First-principles data

Formula & Space group & System & Functional & Result & experimental value \\
\hline
lanthanum niobate & Pmc2$_1$ & - & PBE & calculated energy gap 2.70 eV & LaNbO4 (monoclinic fergusonite, C2/c): band gap 4.35 eV (powder, UV-vis diffuse reflectance) \\
Al$_3$In$_2$N$_5$ & R-3m & - & PBE & formation energy per atom -0.44 eV per atom & - \\
Cs2NaI3 & P-3m1 & - & PET-MAD-S 1.6 (machine-learned potential) & bulk modulus K 11 GPa & - \\
Pb5Ge11 & P3m1 & on the lattice of Sn5Ge11 & r2SCAN & ⟨d$_{NN}$⟩ 2.533 Å; mean distance d$_{avg}$ of the 4 nearest atoms from the Pb site 2.637 Å & - \\